DFT results

PET-OMat-S (machine-learned potential) predicts that Sn2CTe6 in C222 (at 2 GPa) has a volume of 40.9 Å³ per atom.
PBE predicts that RuNbB in P-62m (-1.5% uniaxial strain along [11-20]) (remark: doubtful) has an energy relative to the unstrained cell of 3.036 meV/atom.
PBEsol gives PaYBa2O6 in Fm-3m (remark: doubtful) a mean electron effective mass of 8.10 electron masses.
PBEsol predicts that cubic GeS in Fm-3m has a shear modulus (Hill average) of 54.26 GPa, a Young's modulus (Hill average) of 130.5 GPa, an elastic constant C11 of 203.0 GPa, an elastic constant C12 of 8.21 GPa and an elastic constant C44 of 35.90 GPa.
PET-OMat-S+D3(BJ) (machine-learned potential) predicts that Zn2CdMg3O6 in P3m1 (at 2.5 GPa) has a volume of 10.0 Å³ per atom.
PBE predicts that Al2CS in R3m (+2% uniaxial strain along [11-20]) has a volume of 16.1 Å³ per atom.
LDA gives Al5NiTi2 in P2 (at 8 GPa) a calculated band gap of 0.00 eV.
EAM (force field) predicts that Mo3W in P2/m (-2.4% uniaxial strain along [001]) has an energy relative to the unstrained cell of 10.26 meV/atom and a uniaxial stress, positive in tension of -8.681 GPa.
PBE gives AlNiCoTi in P4mm a density of states within about 0.2 eV of the Fermi level of 0.786 states/eV per atom, a mean Fermi velocity of 2.692 10⁵ m/s, a spin polarisation near the Fermi level of 9.59 %, a largest spin moment on one atom of 0.739 μB, a Drude plasma energy (mean over directions) of 3.896 eV and a Drude plasma energy (in the basal plane) of 3.995 eV.
SevenNet-l3i5 (machine-learned potential) predicts that Ti4HfN5 in Immm (at 4 GPa) has a volume of 9.9 Å³ per atom.
PET-OMat-S (machine-learned potential) predicts that Be2HgSTe2 in P3m1 has a formation energy of -0.28 eV per atom.
PBE predicts that GeI2 in P4_2/mnm (on the lattice of SnI2) has a shear modulus (Hill average) of 6.67 GPa, a Young's modulus (Hill average) of 14.45 GPa, an elastic constant C11 of 9.22 GPa, an elastic constant C12 of -0.29 GPa and an elastic constant C13 of 5.84 GPa.
r²SCAN gives VZrN2 in P-3m1 (-4.5% biaxial strain in the (0001) plane, other dimensions held) a calculated band gap of 0.00 eV.
SevenNet-l3i5 (machine-learned potential) predicts that TiMoSe4 in P-6m2 (remark: doubtful: it includes the strain energy of another functional's geometry) has a formation energy of -0.83 eV per atom.
GFN1-xTB (tight binding) predicts that Ag in Fm-3m has a volume of 18.9 Å³ per atom. Measurements on it find a volume of 16.87 Å³/atom (diffraction).
PBE gives Pb2TaScGe2 in C2 (+1.5% biaxial strain in the (100) plane) a longest distance from Ge to its first shell of neighbours of 3.004 Å and a strain normal to the (100) plane of -0.960 %.
PBE predicts that AlGa2P3 in Imm2 has a static dielectric constant of 12.0.
PET-OMAD-S (machine-learned potential) predicts that a two-dimensional structure of SnSe2 (+1.5% biaxial strain in its plane) (remark: without LO-TO splitting) has a highest zone-center phonon frequency of 249 cm⁻¹.
PBE predicts that NbSi in Cmmm has a density of 6.319 g/cm³, a mean distance to the nearest neighbour of 2.601 Å, a lattice constant a of 3.556 Å, a lattice constant b of 4.711 Å, a lattice constant c of 3.795 Å and a mean distance from the Nb site to its 12 nearest neighbours of 2.859 Å.
PET-MAD-S 1.6 (machine-learned potential) predicts that HfTa2NbN4 in Cmmm has a lowest optical phonon at the zone centre (negative if imaginary) of -260.4 cm⁻¹.
r²SCAN gives TiSiN2O in Cc a mean electron effective mass of 6.10 electron masses.
r²SCAN gives Ga7BP8 in Pm a hole mass (harmonic mean over directions) of 0.297 m_e.
PBEsol gives WN in P6_3/mmc (+3% biaxial strain in the (0001) plane) a density of states within about 0.2 eV of the Fermi level of 0.340 states/eV per atom, an energy relative to the unstrained cell of 41.60 meV/atom and a mean in-plane stress, positive in tension of 20.96 GPa.
PBE predicts that RuCoNiSi6 in Imm2 (-1% biaxial strain in the (001) plane) has a lattice constant a of 3.774 Å, a lattice constant b of 5.539 Å, a lattice constant c of 11.71 Å, a density of 5.255 g/cm³, a mean distance to the nearest neighbour of 2.331 Å and a shortest distance from Si to its first shell of neighbours of 2.314 Å.
LDA predicts that CrAgCs2Cl6 in P-3m1 has a volume of 25.6 Å³ per atom.
MACE-MPA-0 (machine-learned potential) predicts that Mo2WNbGe8 in Pmmm (remark: without LO-TO splitting) has a highest zone-center phonon frequency of 250 cm⁻¹.
LDA (VWN) gives a two-dimensional structure of ReMoS4 (+3% biaxial strain in its plane) a density of states within about 0.2 eV of the Fermi level of 0.572 states/eV per atom.
PET-OMAD-S (machine-learned potential) predicts that Al2In2AsSb3 in Pmm2 (-1.6% biaxial strain in the (100) plane) has a volume of 29.4 Å³ per atom.
PET-OMat-S (machine-learned potential) gives NbLiO3 in C2/m (+0.5% biaxial strain in the (001) plane) a volume of 13.2 Å³ per atom. Measurements on unstrained NbLiO3 (R3c) find a volume of 10.61 Å³/atom (293 K, diffraction).
revPBE gives CuAu-I ordered GaInAs2 (+0.75% biaxial strain in the (001) plane) (remark: without LO-TO splitting) a highest zone-center phonon frequency of 223 cm⁻¹.
MACE-MPA-0 (machine-learned potential) predicts that TiPbO2Te in P4/mmm has an elastic constant C44 of 5.19 GPa and a Poisson's ratio (Hill average) of 0.306.
r²SCAN gives MgZnO2 in Cm (+1.2% uniaxial strain along [010]) a volume of 11.9 Å³ per atom.